We ran EAM (force field) on Au4 Ti1 (No. 62) (-0.75% biaxial strain parallel to (001)) and found that its volume per atom is 17 Å³ per atom.
When Ba2Sc2O5 (P4/mmm) is calculated with DFT-PBEsol, the volume per atom is 15 Å³ per atom.
When Ca2 Ga3 Hg4 Mg1 (No. 115) is calculated with PET-OMat-S (machine-learned potential), the volume per atom is 24 Å³ per atom.
We ran DFT-PBEsol on D019 Fe3Sn and found that its volume per atom is 13 Å³ per atom. Experiment gives it a volume of 13.98 Å³/atom (diffraction).
When B1 Li1 Se2 (No. 122) (-0.5% uniaxial strain parallel to [001]) is calculated with DFT-HSE06, the volume per atom is 18 Å³ per atom.
We ran MACE-MPA-0 (machine-learned potential) on SrPd5Ge2 (Immm) (at 6 GPa) and found that its volume per atom is 17 Å³ per atom.
We ran PET-OMat-S+D3(BJ) (machine-learned potential) on C22H24S2 (P-1) (at 1 GPa) and found that its volume per atom is 8 Å³ per atom. When C22H24S2 (P-1) at ambient pressure is measured, the volume is 9.79 Å³/atom (300 K, diffraction).
We ran EAM (force field) on Co2 Ni2 Pt3 (No. 107) (-1.2% uniaxial strain parallel to [110]) and found that its volume per atom is 13 Å³ per atom.
We ran DFT-HSE06 on Ag2 I4 Mg1 (No. 65) and found that its volume per atom is 33 Å³ per atom.
We ran DFT-PBEsol on Se1 Sn3 Te2 (No. 164) and found that its volume per atom is 29 Å³ per atom.
When SnP (P-3m1) is calculated with r2SCAN+D3(BJ), the volume per atom is 25 Å³ per atom.
When Ag2 Se1 Sr1 Te1 (No. 156) is calculated with rev-vdW-DF2, the volume per atom is 27 Å³ per atom.
When C10H8N2S (No. 2) is calculated with rVV10, the volume per atom is 10 Å³ per atom. Measurements on C10H8N2S (P-1) find a volume of 10.49 Å³/atom (120 K, diffraction).
When Cd2 Ge1 In1 Sr1 (No. 107) is calculated with DFT-PBEsol, the volume per atom is 25 Å³ per atom.
When B3 Zr2 (No. 63) (+1% uniaxial strain parallel to [001]) is calculated with DFT-r2SCAN, the volume per atom is 12 Å³ per atom.
When C2H6N10S2 (No. 2) (1.5 GPa) is calculated with HSE06+D3(BJ), the volume per atom is 10 Å³ per atom.
We ran MACE-MPA-0 (machine-learned potential) on iron diboride (No. 191) and found that its volume per atom is 7 Å³ per atom. In the lab, it shows a volume of 8.12 Å³/atom (diffraction).
We ran rev-vdW-DF2 on AgSO3 (C2/m) and found that its volume per atom is 16 Å³ per atom.
When C6 Hf1 Si4 Zr1 (No. 8) (+1% biaxial strain parallel to (001)) is calculated with DFT-r2SCAN, the volume per atom is 12 Å³ per atom.
When Cu3Se2 (R32) (at 16 GPa) is calculated with DFT-PBEsol, the volume per atom is 14 Å³ per atom. When Cu3Se2 (P-421m) at ambient pressure is measured, the volume is 17.54 Å³/atom (diffraction).
We ran MACE-MPA-0 (machine-learned potential) on Cr1 Ru2 Y2 (No. 71) (remark: doubtful: it relaxed to a cell whose proportions differ from the given one's by over 8%) and found that its volume per atom is 20 Å³ per atom.
When sodium hexafluorochromate(III) (No. 163) is calculated with DFT-PBEsol, the volume per atom is 14 Å³ per atom. In experiments on Na3CrF6 (P21/c), the volume is 12.39 Å³/atom (diffraction).
When Hf1 Te6 Ti1 V1 (No. 156) (+0.8% biaxial strain parallel to (0001)) is calculated with rev-vdW-DF2, the volume per atom is 27 Å³ per atom.
When AgNi8In3 (R3m) (at 2.5 GPa) is calculated with DFT-PBEsol, the volume per atom is 13 Å³ per atom.
When Ta2Ti2WRu3 (P4mm) is calculated with SevenNet-0 (machine-learned potential), the volume per atom is 16 Å³ per atom.
When Ag3 Au1 S6 (No. 1) is calculated with DFT-r2SCAN, the volume per atom is 21 Å³ per atom.
When Ga1 La1 Rh1 (No. 189) is calculated with DFT-r2SCAN, the volume per atom is 21 Å³ per atom.
When Bi2 Ca5 O2 (No. 123) is calculated with BLYP, the volume per atom is 25 Å³ per atom.
We ran HISS on Co4 Ga1 In1 Y4 (No. 5) (NSP calculation) and found that its volume per atom is 19 Å³ per atom.
When bismuth tungstate (No. 12) (-1% biaxial strain parallel to (100)) is calculated with DFT-PBEsol, the volume per atom is 14 Å³ per atom. When unstrained Bi2WO6 (C2/m) is measured, the volume is 14.40 Å³/atom (diffraction).
We ran DFT-HSE06 on Cd6 Mg1 S8 Zn1 (No. 111) (4 GPa) and found that its volume per atom is 23 Å³ per atom.
When Mg2 Mn1 Zr2 (No. 139) (-1% uniaxial strain parallel to [110]) is calculated with CHGNet 0.3.0 (machine-learned potential), the volume per atom is 20 Å³ per atom.